crystal & symmetry & case & functional & remark & result & lab value \\
\hline
fluorite-type PtSn$_{2}$ & - & - & LDA & - & density of states within about 0.2 eV of the Fermi level 0.371 states/eV per atom; mean Fermi velocity 8.799 10⁵ m/s & - \\
berlinite AlO$_{4}$P & - & ε$_{biax}$ = -1% in the (0001) plane & PBE+D3(BJ) & - & calculated band gap 5.55 eV & unstrained AlO4P (phase not stated): optical gap 8.1 eV \\
YLuTa2O8 & P2 & +3% uniaxial strain along [100] & PBE & - & lattice constant a 5.253 Å; lattice constant b 5.475 Å; lattice constant c 5.254 Å; density 8.338 g/cm³; mean distance to the nearest neighbour 1.994 Å; shortest distance from O to its first shell of neighbours 1.894 Å & - \\
monoclinic Ga$_{3}$In$_{2}$P$_{5}$ & C2, #5 & - & PBE+D3 & - & mean electron mass 0.08 electron masses & - \\
rhombohedral As$_{2}$BaO$_{8}$V$_{2}$ & R$\bar{3}$, #148 & - & PBE+U & - & largest spin moment on one atom 2.620 μB & - \\
tetragonal C$_{2}$CdInSc & P$\bar{4}$m2, #115 & lattice fixed to that of ScZnInC$_{2}$ & TPSS & doubtful: the gap is so narrow that the bands may be crossed or inverted & calculated band gap 0.10 eV & - \\
tetragonal CsF$_{4}$NaNi & I4mm, #107 & - & PBEsol & - & energy of formation -2.21 eV per atom & - \\
trigonal RuTaW & P3m1, #156 & - & PET-OMat-S (machine-learned potential) & - & volume 16.3 Å³ per atom & - \\
monoclinic Ge$_{3}$N$_{8}$Si$_{3}$ & Cc, #9 & ε$_{biax}$ = +1% in the (100) plane & PET-OMAD-S (machine-learned potential) & - & volume 11.6 Å³ per atom & - \\
rock salt PbTe & - & ε$_{biax}$ = -0.5% in the (001) plane & PBEsol & - & volume 33.1 Å³ per atom & unstrained PbTe (Fm-3m): volume 33.61 Å³/atom (298 K, diffraction) \\
Bi$_{2}$S$_{3}$ & - & two-dimensional structure & r2SCAN & - & electron affinity 5.25 eV & - \\
orthorhombic HfMoN$_{3}$Ti & Imm2, #44 & ε$_{biax}$ = +1% in the (001) plane & PBE & - & volume 10.7 Å³ per atom & - \\
hexagonal AsGa & P6$_{3}$/mmc, #194 & at a pressure of 4 GPa & PBE+D3(BJ) & - & density of states at the Fermi level 0.387 states/eV per atom; mean Fermi velocity 8.786 10⁵ m/s & - \\
SrIn2SbP & P63mc & +1% uniaxial strain along [0001] & PBE & - & volume 31.2 Å³ per atom & - \\
AgAsO3 & C2/c & - & PBE & - & lowest optical phonon at the zone centre (negative if imaginary) 34.94 cm⁻¹ & - \\
tetragonal CoFeNi$_{3}$Pt$_{3}$ & P$\bar{4}$m2, #115 & - & PBEsol & - & volume 12.4 Å³ per atom & - \\
rhombohedral BGaP$_{2}$ & R3m, #160 & - & PBEsol & - & volume 15.6 Å³ per atom & - \\
tetragonal I$_{6}$Na$_{2}$Pd & I4/mmm, #139 & - & PBE & - & energy of formation -0.66 eV per atom & - \\
rhombohedral HfN$_{5}$Ti$_{2}$V$_{2}$ & R$\bar{3}$m, #166 & uniaxial strain ∥ [0001]: -1.6% & PBEsol & - & volume 9.3 Å³ per atom & - \\
tetragonal AgBr$_{6}$Cs$_{2}$P & P4/mmm, #123 & - & SevenNet-l3i5 (machine-learned potential) & - & bulk modulus 22 GPa & - \\
cubic Ca$_{2}$FeO$_{6}$Zr & Fm$\bar{3}$m, #225 & lattice fixed to that of Ba$_{2}$ZrFeO$_{6}$ & PBE & doubtful & density of states within about 0.2 eV of the Fermi level 0.216 states/eV per atom; spin polarisation near the Fermi level 58.02 % & - \\
orthorhombic P$_{2}$W & Cmc2$_{1}$, #36 & uniaxial strain ∥ [100]: -2.4% & LDA & - & lattice constant a 3.058 Å; lattice constant b 11.13 Å; lattice constant c 4.970 Å; density 9.654 g/cm³; mean distance to the nearest neighbour 2.254 Å; shortest distance from W to its first shell of neighbours 2.450 Å & P2W (beta, orthorhombic, Cmc21): a = 3.165, c = 4.973 Å (Cmc21 setting, on the paper's own axes); unstrained P2W (MoP2 type, Cmc21): density 9.17 g/cm³ \\
orthorhombic MoSi$_{4}$Ti$_{3}$ & Pmmm, #47 & ε$_{biax}$ = -1.5% in the (010) plane & r2SCAN & - & volume 14.2 Å³ per atom & - \\
monoclinic Ni$_{2}$PtSi$_{4}$Ti & Pm, #6 & - & PBEsol & - & volume 13.9 Å³ per atom & - \\